Q: What does HSE06 give for Hg₃ZrSe₂Cl₆ (P2₁/c, #14)?
A: The computed minimum direct energy gap is 4.03 eV.

Task: estimate the r²SCAN result for Sc₃Al₅O₁₂ (Ia3̄d, #230).
Answer: computed minimum direct energy gap 4.55 eV

Task: estimate the r²SCAN result for TiV2O7 (Pa-3).
Answer: computed minimum direct energy gap 2.42 eV

Task: estimate the HSE06 result for SrFeN₂ (P1̄, #2).
Answer: computed minimum direct energy gap 1.09 eV and computed band-gap energy (incl. SOC) 1.02 eV

Q: What does HSE06 give for CaLaCrVO6 (Pc)?
A: The computed minimum direct energy gap is 2.81 eV.

Task: estimate the HSE06 result for Ga2Se2S (Imm2).
Answer: computed minimum direct energy gap 2.28 eV

Task: estimate the r2SCANh result for palmierite-type Ba₃Nb₂O₈.
Answer: computed minimum direct energy gap 6.20 eV, calculated density 5.34 g/cc and E_compound − E_competing phases 26 meV/atom

Q: What does B3LYP give for scheelite-type BaMoO₄?
A: The computed minimum direct energy gap is 5.94 eV, the computed band-gap energy (incl. SOC) is 5.93 eV, the calculated density is 4.72 g/cc and the E_compound − E_competing phases is -183 meV/atom.
In experiments on it, the optical gap is 4.43 eV (at an unstated temperature, by optical absorption, on a single crystal), the optical gap is 4.47 eV (scheelite, powder, ball-milled 30 min at 850 rpm, crystallite size 27 nm, UV-Vis absorption) and the density is 4.975 g/cm³ (298 K).